DFT results

WC predicts that the (010) surface of Ta3CN2 (Amm2) (18.3 Å film) has a DOS within ~0.2 eV of EF of 0.346 states/eV per atom.

LDA gives the (101) surface of ThCr2Si2-type SrCo2P2 (I4/mmm) (7.1 Å film) an E_vac − EF of 4.42 eV.

PBEsol gives the (11-20) surface of Li3As (P6/mmm) (4.5 Å film) a conduction band minimum below the vacuum level of 2.35 eV.

LDA gives a (11-20) slab of CuPt-ordered GaAs0.5Sb0.5 (R3m) (6.4 Å thin film) a calculated E_gap of 0.18 eV. Experimentally, bulk GaAs0.5Sb0.5 (alloy, F-43m) has a band gap of 0.81 eV.

LAK predicts that neutral interstitial N in ordered Hf0.5Zr0.5N (P-3m1) (32-atom host supercell, chemical potentials taken from the elemental phases) (remark: doubtful: it includes the strain energy of another functional's geometry) has a defect formation energy of 3.63 eV.

PBE+D3(BJ) predicts that In4Se3S (Cm) has an average electron effective mass of 0.08 m_0.

PBE gives a (110) slab of B2 AlCo (6.0 Å thin film) a γ_surf of 2.18 J m⁻².

WC gives a (11-20) slab of Ga2AlAs3 (gallium aluminum arsenide) (P3m1) (4.0 Å thin film) a conduction band minimum below the vacuum level of 3.53 eV.

SevenNet-l3i5 (machine-learned potential) gives a (11-20) slab of ordered Mg0.25Zn0.75O (R3m) (8.1 Å thin film) a γ_surf of 0.99 J m⁻².

HSE06@PBE gives a (001) slab of trirutile-type Ta2MgO6 (9.2 Å thin film) a calculated E_gap of 4.60 eV. Measurements on Ta2MgO6 (P42/mnm) find an optical gap of 4.28 eV (at an unstated temperature, from the absorption edge in transmission, on a single crystal).

PBEsol gives a (010) slab of ordered GaAs0.5P0.5 (Cm) (5.9 Å thin film) a mean nearest-neighbour (NN) spacing of 2.357 Å, a film thickness (nucleus to nucleus) of 4.449 Å and a closest atom–atom distance of 2.304 Å.

PBEsol gives ilmenite-type MnGeO3 (R-3) a largest single-site spin moment (m_max) of 3.955 μB. As measured, it has an ordered moment of 4.6 μB (for Mn, at 4.2 K, by neutron diffraction, on a powder).

HSE06@PBE gives a (010) slab of HfY2SiO7 (Cm) (13.8 Å thin film) an ionization potential (IP) of 6.88 eV.

r2SCAN predicts that BaSnS2 (barium tin sulfide) (P2_1/c) has a closest atom–atom distance of 2.534 Å.

PBE+D3 gives GePbSi2C3Sn (Cm) (remark: doubtful: it includes the strain energy of another functional's geometry) a heat of formation of 0.64 eV atom⁻¹.

PET-OMat-S (machine-learned potential) predicts that a neutral missing Ge atom (site 2 of 4) in Ge5Si (P2_1) (Ge-rich case, periodic cell with 24 atoms) has a defect formation energy of 2.67 eV.

WC gives β-Ge3N4 (P6_3/m) a calculated smallest valence-to-conduction band gap at the same k-point of 1.837 eV.

TPSS predicts that a (001) slab of TiGeO4 (P2_1/c) (4.9 Å thin film) has a calculated E_gap of 2.64 eV.

rev-vdW-DF2 gives Bi substituting for Ta in TaMoS2Se2 (P-6m2) (1 in 4) a DOS within ~0.4 eV of EF of 0.294 states/eV per atom.

PBEsol gives ZnHg2Te2S (Cm) (remark: doubtful: it includes the strain energy of another functional's geometry) an energy relative to the composition-weighted average of Hg2ZnTe3 and Hg2ZnS3 in their Imm2 forms of 17.73 meV per atom.

PBEsol predicts that a neutral H interstitial defect in CrSi (chromium silicide) (P2_13) (supercell size: 32 atoms) has a DOS within ~0.4 eV of EF of 0.960 states/eV per atom and a largest single-site spin moment (m_max) of 0.000 μB.

LDA predicts that a Sb dopant on a Se site (site 3 of 3) in ordered SnSe1.75S0.25 (P3m1) (1 of 21 replaced) has a total spin moment per cell of 1 μB and a largest single-site spin moment (m_max) of 0.287 μB.

LDA predicts that Pt substituting for Ag in Ti2Ag (I4/mmm) (1 in 9) has a DOS within ~0.4 eV of EF of 0.751 states/eV per atom.

PBE predicts that a neutral Cu interstitial defect in MnHfO3 (manganese hafnium oxide) (R3c) (supercell size: 40 atoms) has a total spin moment per cell of 1 μB and a largest single-site spin moment (m_max) of 4.630 μB.

PBEsol gives a (101) slab of CsMn2P2 (cesium manganese phosphide) (I4/mmm) (10.9 Å thin film) an E_vac − EF of 3.83 eV.

SCAN gives a (010) slab of AlGa2PAs2 (Imm2) (4.0 Å thin film) a conduction band minimum below the vacuum level of 3.53 eV.

PBE gives wulfenite (PbMoO4) (I41/a) a heat of formation of -1.82 eV atom⁻¹. As measured, it has a formation enthalpy of -1051.9 kJ/mol (wulfenite, 298.15 K).

HSE06@PBE gives a (11-20) slab of BaS (barium sulfide) (P6_3/mmc) (6.6 Å thin film) an ionization potential (IP) of 4.51 eV. In the lab, BaS (cubic, Fm-3m) shows an ionisation energy of 4.9 eV (298 K, photoelectric threshold).

optB88-vdW predicts that a (010) slab of AlBN2 (Cm) (6.8 Å thin film) has a calculated E_gap of 1.79 eV.

r2SCAN predicts that a neutral B interstitial in Fe2Co21B6 (Fm-3m) (29-atom cell, from the pure elements) (remark: doubtful: it includes the strain energy of another functional's geometry) has a defect formation energy of 0.07 eV.

PBEsol predicts that an Al dopant on a Si site in WSi2 (tungsten silicide) (Immm) (biaxial ε∥ = -0.5% on (100), doping level 1/18) has a cell parameter a of 3.186 Å, a cell length b of 3.223 Å, a c-axis length of 7.775 Å, an average of the 10 shortest interatomic distances from the doping site of 2.623 Å and a change in average atomic volume of 0.280 %.

r2SCAN gives a Si dopant on a Ga site (site 2 of 2) in In2Ga2AlSb5 (indium gallium aluminum antimonide) (C2) (1 of 6 replaced) a cell parameter a of 6.323 Å, a cell length b of 31.57 Å, a c-axis length of 4.503 Å, an average of the 4 shortest interatomic distances from the doping site of 2.659 Å and a change in average atomic volume of 0.500 %.